DFT results

AuCu2 (P-3m1) / LDA (remark: doubtful: it includes the strain energy of another functional's geometry) / enthalpy of formation 0.11 eV per atom
HfSiS (P4/nmm), +2% equibiaxial strain in (001) / MACE-MPA-0 (machine-learned potential) / mean atomic volume 17.0 Å^3/atom; vs experiment: unstrained HfSiS (P4/nmm): volume 16.52 Å³/atom (diffraction)
SnGeO2 (P2_1/m) / LDA (remark: doubtful) / conduction-band effective mass 0.53 mₑ
CdIn2SnO6 (P-6m2) / r²SCAN / mean atomic volume 13.8 Å^3/atom
TaNb3VN5 (Cm), -3.6% equibiaxial strain in (001) / PET-OMat-S (machine-learned potential) / elastic strain energy 63.82 meV/atom / direction-averaged in-plane stress σ_ip (positive for tension) -28.42 GPa
BaAl4 (I4/mmm) / PBE+SOC / average DOS within approximately ±0.2 eV of the Fermi level 0.265 states/eV per atom
GeSi3O8 (P2/m), -2.4% [100] uniaxial strain / rigid-ion Morse (force field) / mean atomic volume 8.5 Å^3/atom
PbHF (F-43m) / PBE / mean atomic volume 17.3 Å^3/atom
GaAl2Sb3 (Imm2) / r²SCAN / harmonic average of the effective mass of holes over crystal directions 0.144 mₑ
ZrTiC2 (Pmmn) / WC / average DOS within approximately ±0.2 eV of the Fermi level 0.154 states/eV per atom
Hf5CrSb9 (P4/n) / PBE / enthalpy of formation -0.33 eV per atom
GeSi4C5 (Imm2), in the SnSi4C5 lattice / GFN1-xTB (tight binding) / calculated VBM–CBM gap 2.05 eV
tetragonal GeO2 / PBE (remark: doubtful) / static dielectric constant 15.3; vs experiment: static permittivity 14.5 (single crystal, in the basal plane, infrared reflectance)
Ni4TiZrSi4 (Cmmm) / MACE-MPA-0 (machine-learned potential) (remark: without LO-TO splitting) / highest phonon wavenumber at q = 0 (without LO–TO splitting) 466 1/cm
pyrite IrO2 / PBE+SOC (remark: doubtful) / average DOS within approximately ±0.4 eV of the Fermi level 0.587 states/eV per atom
ZnGeN2 (R3m) / PBE / lattice parameter along the a axis 3.224 angstrom / c lattice constant 15.97 angstrom / mass density 5.754 g/cm3 / average nearest-neighbor distance 1.898 angstrom / minimum nearest-neighbour distance for Zn 1.979 angstrom
CsCl-type AgZn / r²SCAN / VRH Poisson's ratio 0.382
PbSeO3, sheet, +3% biaxial strain in its plane / PBEsol / average nearest-neighbor distance 1.833 angstrom / distance between the outermost atomic planes 2.395 angstrom / minimum distance from Pb to its nearest neighbors 2.318 angstrom / largest Pb–ligand distance in the first coordination shell 2.659 angstrom
KYPb2O6 (I-42m) / AM05 (remark: doubtful: it includes the strain energy of another functional's geometry) / enthalpy of formation -1.53 eV per atom
TaHfCN (Pmm2) / PBE / mean atomic volume 11.9 Å^3/atom
BaSrHf2O6 (P4/mmm), under biaxial strain of +3% in the (110) plane, other dimensions fixed / PET-OMAD-S (machine-learned potential) / elastic strain energy 28.56 meV/atom / direction-averaged in-plane stress σ_ip (positive for tension) 10.15 GPa
TaSiC2 (P3m1) / PBE / lattice parameter along the a axis 3.221 angstrom / c lattice constant 16.57 angstrom / mass density 7.798 g/cm3 / average nearest-neighbor distance 1.969 angstrom / minimum distance from Ta to its nearest neighbors 2.046 angstrom / largest Ta–ligand distance in the first coordination shell 2.168 angstrom
wurtzite CdO (P6_3mc) / PBE / lowest ω_opt(Γ) (< 0 if imaginary) 58.78 1/cm
Sn4Hf3GeN8 (Pm), -0.5% equibiaxial strain in (100) / PET-OMat-S (machine-learned potential) / mean atomic volume 16.5 Å^3/atom
TaNbP4 (Cm), -0.75% [100] uniaxial strain / PBE / elastic strain energy 0.987 meV/atom / uniaxial stress (tension positive) -2.557 GPa
Pb3Ge8C (Pm) / PET-OMat-S (machine-learned potential) (remark: without LO-TO splitting) / highest phonon wavenumber at q = 0 (without LO–TO splitting) 679 1/cm
Co3Pt2Pd (P4/mmm), -0.8% uniaxial strain along [110] / SevenNet-l3i5 (machine-learned potential) / mean atomic volume 13.5 Å^3/atom
Sc2Ge2Te5 (P-3m1) / rev-vdW-DF2 / mean atomic volume 28.5 Å^3/atom
MoRe6Co (P-6m2) / MACE-MPA-0 (machine-learned potential) / enthalpy of formation 0.05 eV per atom
TiVO4 (Pmn2_1) / PET-OMat-S (machine-learned potential) / total energy with respect to the Cm structure 16.43 meV/atom
Sr2MnFeO6 (Fm-3m) / PET-OMat-S (machine-learned potential) / lowest ω_opt(Γ) (< 0 if imaginary) -27.32 1/cm
Cs2RbMnF7 (P4/mbm) / r²SCAN / magnetization M 0.27 μ_B/atom